First-principles data

1. SiGe (Pmma), -1.2% biaxial strain in the (100) plane: B3LYP (remark: doubtful: the step to a band edge, which was taken from another method's bands, may not hold here) calculated direct band gap 1.587 eV
2. trigonal SnSi₄C₅ (P3m1), +0.75% biaxial strain in the (0001) plane: DFT (PBE) calculated direct band gap 2.471 eV
3. tetragonal GaAl₃N₄ (P4̄m2): BLYP calculated direct band gap 3.281 eV [expt.: GaAl3N4 (alloy, P63mc): band gap = 5.2 eV (film, doped, 295 K, photoluminescence)]
4. trigonal Zn₂SSe (P3m1), +0.5% biaxial strain in the (0001) plane: HSE06@PBE calculated direct band gap 2.394 eV
5. rhombohedral GaAlO₃ (R3̄): PBE+D3(BJ) calculated direct band gap 3.880 eV [expt.: GaAlO3 (alloy, R-3c): band gap = 6.45 eV (film, XPS energy-loss onset)]
6. tetragonal zirconia, -0.5% uniaxial strain along [110]: r2SCAN meta-GGA calculated direct band gap 4.657 eV [expt.: ZrO2 (tetragonal, P42/nmc): smallest direct gap = 5.87 eV (film, nanostructure, 5 nm layers in Al2O3 nanolaminate, Al2O3 absorption subtracted, optical transmission and reflection)]
7. platinum dioxide (PtO₂), two-dimensional structure: HSE06@PBE calculated direct band gap 3.808 eV
8. monoclinic GeSi₃O₈ (P2/m), +3% uniaxial strain along [100], other dimensions held: DFT (PBEsol) calculated direct band gap 3.514 eV